Calculated properties

crystal & symmetry & case & functional & remark & result & expt. \\
\hline
Fe5Ni3 intermetallic & Cmmm, No. 65 & - & SevenNet-0 (machine-learned potential) & - & average volume per atom 11.4 Å^3/atom & - \\
L12 Pt3Zn & Pm-3m & - & PBE & - & lowest zone-center optical phonon frequency (negative if imaginary) 103.2 1/cm & - \\
Ir2Cu intermetallic & P4/mmm, No. 123 & - & PBEsol & - & E_form 0.91 eV atom⁻¹ & - \\
aluminum(III) oxide (Al2O3) & R3m, No. 160 & +0.75% biaxial strain parallel to (0001) & r²SCAN & - & strain perpendicular to the (0001) plane -0.368 % & - \\
monoclinic zirconium(IV) oxide & P21/c, No. 14 & -1.5% biaxial strain parallel to (001) & PBEsol & - & longest Zr bond length in the first coordination shell 2.251 Å; strain perpendicular to the (001) plane 1.582 % & - \\
Ga2SeS & - & sheet & revPBE & doubtful & CBM depth below vacuum 3.85 eV & - \\
MnNbSi2 (manganese niobium silicide) & P21, No. 4 & - & MACE-MPA-0 (machine-learned potential) & - & average volume per atom 14.4 Å^3/atom & - \\
NbAlN & P4/nmm & - & optB86b-vdW & - & average DOS within approximately ±0.2 eV of the Fermi level 0.380 states/eV per atom & - \\
PbSrTi2O6 (lead strontium titanium oxide) & Fm-3m, No. 225 & - & PBEsol & doubtful: it includes the strain energy of another functional's geometry & E_form -2.79 eV atom⁻¹ & - \\
FeB-type TiSi & Pnma & -1.2% uniaxial strain along [010] & PBE & - & average DOS within approximately ±0.2 eV of the Fermi level 0.325 states/eV per atom; elastic strain energy 1.558 meV atom⁻¹; longitudinal stress in uniaxial tension (+) or compression (−) -2.506 GPa & - \\
SbNi2AlO6 & R3, No. 146 & +2% biaxial strain in (0001), no Poisson relaxation & PBE & - & electron effective mass 0.34 m_0 & - \\
Sr2PtTeO6 & I4/m, No. 87 & at the lattice parameters of Sr2NiTeO6 & r²SCAN & doubtful: so small a gap may close between the k-points & calculated band gap 0.03 eV & - \\
2H-tungsten(IV) selenide & P63/mmc, No. 194 & at 6 GPa & LDA & without LO-TO splitting & highest Γ-point phonon frequency 321 1/cm & WSe2 (P63/mmc) at ambient pressure: highest zone-centre phonon = 310 cm⁻¹ (resonant Raman scattering) \\
Ba2TaRuO6 (barium tantalum ruthenium oxide) & P4/mmm, No. 123 & - & MACE-MPA-0 (machine-learned potential) & without LO-TO splitting & highest Γ-point phonon frequency 615 1/cm & - \\
rock-salt hafnium(IV) carbide & - & uniaxially strained by +1.5% along [001], zero transverse strain & SevenNet-l3i5 (machine-learned potential) & - & elastic strain energy 4.141 meV atom⁻¹; longitudinal stress in uniaxial tension (+) or compression (−) 6.836 GPa & - \\
PbCdSeTe & R3m, No. 160 & at 1.5 GPa & r²SCAN & - & change in cell volume -2.611 % & - \\
ZrHfCN & Cm, No. 8 & - & r²SCAN & - & a-axis length 10.82 Å; b 3.262 Å; unit-cell parameter c 5.649 Å; volumetric mass density 10.01 g/cc; mean nearest-neighbour distance 2.289 Å; β (conventional cell) 100.0 deg & - \\
Ga4Al2SbAs5 & P3m1, No. 156 & - & GFN1-xTB (tight binding) & - & average volume per atom 24.1 Å^3/atom & - \\
SrAg4PSb & R3m, No. 160 & -3% biaxial strain parallel to (0001) & PBE & - & average DOS within approximately ±0.2 eV of the Fermi level 0.194 states/eV per atom & - \\
PbCaTi2O6 (lead calcium titanium oxide) & Cmcm, No. 63 & - & MACE-MPA-0 (machine-learned potential) & - & average volume per atom 12.1 Å^3/atom & - \\
WReS4 (tungsten rhenium sulfide) & P-6m2, No. 187 & - & PBE & - & average DOS within approximately ±0.2 eV of the Fermi level 0.586 states/eV per atom & - \\
EuLu2Se4 (europium lutetium selenide) & Pnma, No. 62 & - & PBE+U & - & average volume per atom 26.8 Å^3/atom & - \\
MoPtS4 & P-6m2 & +0.8% uniaxial strain along [11-20] & PBE & - & average DOS within approximately ±0.2 eV of the Fermi level 0.532 states/eV per atom & - \\
Mo5Se6Te4 & P3m1 & - & rev-vdW-DF2 & - & E_form -0.30 eV atom⁻¹ & - \\